{"formula": "ordered Cd0.5Zn0.5Se0.5Te0.5", "sg": "R3m", "xc": "MACE-MPA-0 (machine-learned potential)", "cell volume per atom [Å^3/atom]": 30}
{"formula": "GeS", "sg": "R3m", "xc": "DFT (PBEsol)", "remark": "doubtful", "c lattice constant [Å]": 9.471, "longest Ge–X distance (X = first-shell neighbor) [Å]": 2.825}
{"formula": "CoGe2", "sg": "I4/mmm", "xc": "DFT-LDA", "remark": "doubtful: it includes the strain energy of another functional's geometry", "energy relative to the Cmce phase [meV/atom]": 363.8}
{"formula": "TaRu", "sg": "P4/mmm", "case": "ε_biax = -1% in the (001) plane", "xc": "DFT-LDA", "cell volume per atom [Å^3/atom]": 15, "experiment": "unstrained TaRu (P4/mmm): volume 15.96 Å³/atom (diffraction)"}
{"formula": "FeCoNi", "sg": "P2/m", "case": "+1.6% uniaxial strain along [001]", "xc": "DFT (PBE)", "cell volume per atom [Å^3/atom]": 11}
{"formula": "HfWCTi", "sg": "R3m", "xc": "MACE-MPA-0 (machine-learned potential)", "cell volume per atom [Å^3/atom]": 15}
{"formula": "ScCuFe2S4", "sg": "P4/mmm", "xc": "SevenNet-0 (machine-learned potential)", "E_form [eV/atom]": -0.5}
{"formula": "ordered Ga0.25Al0.75N", "sg": "P3m1", "case": "ε_biax = -1.5% in the (0001) plane", "xc": "GLLB-SC", "calculated direct gap E_g,dir [eV]": 5.326, "experiment": "Ga0.25Al0.75N (alloy, P63mc): band gap 5.2 eV (film, doped, 295 K, photoluminescence)"}
{"formula": "CdSnO3", "sg": "Pnma", "xc": "DFT (PBEsol)", "E_form [eV/atom]": -1.5}
{"formula": "MnTaPSb", "sg": "P3m1", "case": "at 2 GPa", "xc": "DFT (PBEsol)", "total magnetic moment per atom [μ_B/atom]": 0.5}
{"formula": "WSTe", "case": "sheet, -0.5% biaxial strain in its plane", "xc": "PET-MAD-S 1.6+D3(BJ) (machine-learned potential)", "remark": "without LO-TO splitting", "top zone-centre optical mode [cm⁻¹]": 384}
{"formula": "GaSb", "xc": "DFT-LDA", "cell volume per atom [Å^3/atom]": 28}
{"formula": "Au3In5Sn3Sb", "sg": "Amm2", "case": "+1.5% biaxial strain in the (001) plane", "xc": "DFT (PBE)", "density of states within about 0.4 eV of the Fermi energy [states/eV per atom]": 0.427}
{"formula": "MgSnN2", "sg": "R3m", "xc": "PET-MAD-S 1.6 (machine-learned potential)", "cell volume per atom [Å^3/atom]": 14}
{"formula": "ordered SnTe0.5Se0.5", "sg": "Pmc2_1", "xc": "PBE+rVV10L", "cell volume per atom [Å^3/atom]": 30}
{"formula": "diamond (C)", "xc": "SevenNet-0 (machine-learned potential)", "compression modulus [GPa]": 392, "experiment": "bulk modulus 435 GPa (diamond)"}